{"compound": "BaSnF₆", "space_group": "R3̄m", "method": "DD-r2SCANH", "theoretical band gap [eV]": 11.02}
{"compound": "wurtzite AlN", "space_group": "P6₃mc", "system": "+2% axial strain in the [0001] direction", "method": "r2SCAN", "theoretical band gap [eV]": 4.93, "experiment": "unstrained AlN (wurtzite, P63mc): band gap 6.2 eV (300 K, direct)"}
{"compound": "YAl₂Ga₂N₅", "space_group": "R3m", "method": "LDA", "theoretical band gap [eV]": 2.17}
{"compound": "LiKSO4", "space_group": "I-4", "system": "on the lattice of LiAgSO4", "method": "HSE06", "theoretical band gap [eV]": 7.67}
{"compound": "Sc5Al2N7", "space_group": "R-3m", "system": "+1.5% biaxial strain in the (0001) plane", "method": "r2SCAN+rVV10", "theoretical band gap [eV]": 0.63}
{"compound": "VAu₃", "space_group": "I4/mmm", "method": "PBEsol", "remark": "not the ground state", "theoretical band gap [eV]": 0.00}
{"compound": "Ga₂Te₅", "space_group": "I4/m", "system": "-2.4% biaxial strain parallel to (001)", "method": "r2SCAN", "theoretical band gap [eV]": 1.13, "experiment": "Ga2Te5 (I4/m): smallest direct gap 1.36 eV (film, optical absorption corrected for scattering)"}
{"compound": "Rb₂AgRhF₆", "space_group": "Fm3̄m", "system": "using the Cs₂AgRhF₆ cell parameters", "method": "r2SCAN", "theoretical band gap [eV]": 1.95}
{"compound": "Al2BSb3", "space_group": "I-4m2", "method": "HSE06", "theoretical band gap [eV]": 0.71}
{"compound": "CoAsO₄", "space_group": "C2/m", "system": "+1.2% biaxial strain parallel to (100)", "method": "HISS", "theoretical band gap [eV]": 5.28}
{"compound": "Ti₂Ni", "space_group": "I4/mmm", "system": "+2.4% biaxial (001) strain at constant perpendicular cell length", "method": "r2SCAN+rVV10", "theoretical band gap [eV]": 0.00}
{"compound": "BeHgS₂", "space_group": "Cm", "system": "-0.75% biaxial strain parallel to (001)", "method": "M06-2X", "theoretical band gap [eV]": 4.63}
{"compound": "CdP₂", "space_group": "I4₁22", "system": "using the CdAs₂ cell parameters", "method": "TASK", "theoretical band gap [eV]": 0.94, "experiment": "unstrained CdP2 (P43212): band gap 2.02 eV (single crystal, 293 K)"}
{"compound": "CdZn2OTe2", "space_group": "Imm2", "method": "HSE06", "theoretical band gap [eV]": 0.55}
{"compound": "Sc₂Se₃", "space_group": "P2₁/m", "method": "PBEsol", "theoretical band gap [eV]": 0.77, "experiment": "Sc2Se3 (Fddd): band gap 2.13 eV"}
{"compound": "MgAgPtZn", "space_group": "F4̄3m", "method": "HSE06", "theoretical band gap [eV]": 0.00}